Computed values

compound, space group, case, experiment, theory, remark, result
MgSn2P2, Cmc21, -, -, DFT (PBEsol), -, min. optical phonon freq. at Γ (imag. as negative) 44.29 cm^-1
Ga2InP2Sb, No. 44, -, -, TASK, -, computed bandgap 1.00 eV
PdTa, No. 129, "biaxially strained by +3% in the (001) plane, cell otherwise fixed", -, r²SCAN+rVV10, -, density of states within about 0.2 eV of the Fermi energy 0.516 states/eV per atom; average electron speed at the Fermi level 4.654 10⁵ m/s; E_strain 43.23 meV per atom; mean in-plane stress (negative in compression) 13.26 GPa
RbK2ScCl6, R-3, +0.5% uniaxial strain along [11-20], -, r2SCAN meta-GGA, without LO-TO splitting, top zone-centre optical mode 282 cm^-1
Bi2MgTe4, No. 166, shear strain of +3.6% between the [0001] and [1-100] directions, -, r²SCAN+D3(BJ), without LO-TO splitting, top zone-centre optical mode 224 cm^-1
ordered Si0.5Ge0.125Sn0.375, No. 35, (001) plane strained biaxially by +3%, -, PET-MAD-S 1.6 (machine-learned potential), -, E_strain 14.09 meV per atom; mean in-plane stress (negative in compression) 2.879 GPa
CuPd2Zn5, No. 139, -, -, r2SCAN meta-GGA, -, enthalpy of formation -0.34 eV atom⁻¹
CoPt3, No. 139, -, "CoPt3 (Cu3Au type, Pm-3m): ordered moment 1.64 μB (for Co, atomically ordered)", r2SCAN meta-GGA, -, density of states within about 0.2 eV of the Fermi energy 1.011 states/eV per atom; average electron speed at the Fermi level 3.210 10⁵ m/s; spin polarization P close to the Fermi level -30.39 %; largest atomic spin magnetic moment 2.207 μB
Ga2LuPd2, No. 139, -, -, r2SCAN meta-GGA, -, enthalpy of formation -0.76 eV atom⁻¹
EuLaPd2Sb2, No. 164, -, -, DFT-LDA, -, density of states within about 0.2 eV of the Fermi energy 1.911 states/eV per atom; spin polarization P close to the Fermi level 81.91 %; largest atomic spin magnetic moment 6.613 μB
AsRbSn, No. 160, -, -, DFT (PBEsol), -, atomic volume 32.9 Å³/atom
RbLuTe2, P63/mmc, -, -, PET-MAD-S 1.6 (machine-learned potential), -, stiffness matrix element C44 20.25 GPa; Poisson's ratio (Hill) 0.225; longitudinal wave speed cL in a polycrystal 3.141 km s⁻¹; transverse elastic wave velocity in the polycrystal 1.872 km s⁻¹; Debye characteristic temperature from elastic data 187.0 K
AgAu2Nb, No. 123, -, -, r2SCAN meta-GGA, -, basal-plane ρλ 7.563 10⁻¹⁶ Ω m²; ρ × λ parallel to the c axis 13.80 10⁻¹⁶ Ω m²
Al2Co9Ga, No. 71, -, -, DFT (PBEsol), -, ρ 8.228 g/cm3; average nearest-neighbor distance 2.413 Å; length of lattice vector a 3.958 Å; b 5.616 Å; length of lattice vector c 11.88 Å; average distance between Al and its 8 nearest neighbours 2.430 Å
As2C2Ti3V, No. 156, -, -, DFT (PBEsol), -, min. optical phonon freq. at Γ (imag. as negative) 126.0 cm^-1; 300 K lattice-scattering resistivity in the basal plane 46.16 μΩ·cm; c-axis electron-phonon resistivity at 300 K 43.23 μΩ·cm; electron-phonon coupling parameter 0.476; 300 K electron mean free path 3.913 nm
Be2S3Se2Zn3, No. 160, -, -, DFT (PBEsol), without LO-TO splitting, top zone-centre optical mode 599 cm^-1
SeTe2Zn3, No. 71, -, -, r²SCAN+SOC, -, computed bandgap 0.00 eV
δ-Pd2Al3, P-3m1, -, -, LAK, -, density of states within about 0.2 eV of the Fermi energy 0.214 states/eV per atom
BaCaSe4Sr2, No. 65, (010) plane strained biaxially by +1.5%, -, DFT (PBEsol), -, atomic volume 30.6 Å³/atom
BaGeO3, No. 148, -, -, DFT (PBEsol), -, static relative permittivity 15.3
KO3Ta, No. 65, -, "KO3Ta (Pm-3m): smallest direct gap 4.35 eV (single crystal, spectroscopic ellipsometry)", r2SCAN meta-GGA, -, computed min. direct gap 3.294 eV
As2Br2SSe, No. 6, -, -, rVV10, -, maximum phonon frequency at Γ (simulation cell) 289.6 cm^-1; mixing enthalpy with respect to P21/m AsSeBr and P21/m AsSBr 2.035 meV per atom
AlBGa2Sb4, No. 156, -, -, SCAN, -, density of states within about 0.2 eV of the Fermi energy 0.039 states/eV per atom
alpha-GeTe, -, shear strain of +3.6% between the [11-20] and [1-100] directions, "unstrained GeTe (R3m): optical gap 0.8 eV (crystalline, approximate absorption edge, probably Burstein-shifted above the true gap)", HSE06 hybrid DFT, -, computed bandgap 0.44 eV
MoTa5, No. 123, -, -, PET-MAD-S 1.6 (machine-learned potential), -, enthalpy of formation -0.08 eV atom⁻¹
CsRhSe2, No. 160, -, -, r²SCANh, -, computed min. direct gap 1.939 eV
half-Heusler AsCoZr, -, (001) plane strained biaxially by -2.4%, -, r2SCAN meta-GGA, -, E_strain 20.87 meV per atom; mean in-plane stress (negative in compression) -8.779 GPa
Hf3NbNi2, No. 42, -, -, PET-OMat-S (machine-learned potential), -, enthalpy of formation -0.31 eV atom⁻¹
CdSe2Sn, No. 186, -, -, HSE06 hybrid DFT, -, computed bandgap 1.17 eV
SrCa2Al, P4/mmm, -, -, r2SCAN meta-GGA, -, basal-plane ρλ 19.02 10⁻¹⁶ Ω m²; ρ × λ parallel to the c axis 13.61 10⁻¹⁶ Ω m²
MgRu4Zr, No. 216, constrained to the MgZrCo4 lattice, -, r2SCAN meta-GGA, -, density of states within about 0.2 eV of the Fermi energy 0.794 states/eV per atom
NiSnF6, R-3, -2% uniaxial strain along [0001], -, LAK, -, net magnetization 0.25 Bohr magnetons per atom